RhPt3Zn4 [P4/mmm], +1.5% shear strain between [100] and [001] by DFT (r2SCAN) (remark: without LO-TO splitting) → top zone-centre optical mode 233 cm⁻¹
GeSiC [P3m1, no. 156], at 9 gigapascals by DFT (r2SCAN) (remark: without LO-TO splitting) → top zone-centre optical mode 780 cm⁻¹
Ga4PAs2Sb [I-42m] by DFT (PBEsol) (remark: without LO-TO splitting) → top zone-centre optical mode 348 cm⁻¹
zinc aluminate spinel by hybrid DFT (HSE06) (remark: without LO-TO splitting) → top zone-centre optical mode 784 cm⁻¹; vs observed: highest zone-centre phonon = 758 cm⁻¹ (single crystal, Raman)
LuScSe2 [R3m, no. 160] by DFT (PBEsol) (remark: without LO-TO splitting) → top zone-centre optical mode 255 cm⁻¹
NiAgCu2 [P2/m, no. 10] by PET-OMat-S (machine-learned potential) (remark: without LO-TO splitting) → top zone-centre optical mode 257 cm⁻¹
WAlO4 [Cmmm], -2% biaxial strain in the (001) plane by PET-OMAD-S (machine-learned potential) (remark: without LO-TO splitting) → top zone-centre optical mode 914 cm⁻¹
Ca3PBr3 [Pm-3m], -1.5% uniaxial strain along [001], other dimensions held by DFT (r2SCAN) (remark: without LO-TO splitting) → top zone-centre optical mode 250 cm⁻¹
LaAuSb [P3m1] by DFT (PBEsol) (remark: without LO-TO splitting) → top zone-centre optical mode 166 cm⁻¹
Rb2LiAlF6 [P-3m1, no. 164], -3% (11-20) biaxial strain by PET-MAD-S 1.6 (machine-learned potential) (remark: without LO-TO splitting) → top zone-centre optical mode 764 cm⁻¹
LaAuCu2 [R3m] by SevenNet-0 (machine-learned potential) (remark: without LO-TO splitting) → top zone-centre optical mode 189 cm⁻¹
HfSnPt2Se8 [P2/m, no. 10] by r2SCAN+D3(BJ) (remark: without LO-TO splitting) → top zone-centre optical mode 242 cm⁻¹
In4Al2AsBi5 [P3m1, no. 156], keeping the In4Al2AsSb5 lattice by DFT (r2SCAN) (remark: without LO-TO splitting) → top zone-centre optical mode 307 cm⁻¹
MgAl2Se4 [P-42m] by rev-vdW-DF2 (remark: without LO-TO splitting) → top zone-centre optical mode 406 cm⁻¹
Ba3Sc4O9 [R-3, no. 148] by MACE-MPA-0 (machine-learned potential) (remark: without LO-TO splitting) → top zone-centre optical mode 686 cm⁻¹
Al2AsBi [R3m, no. 160] by DFT (PBEsol) (remark: without LO-TO splitting) → top zone-centre optical mode 345 cm⁻¹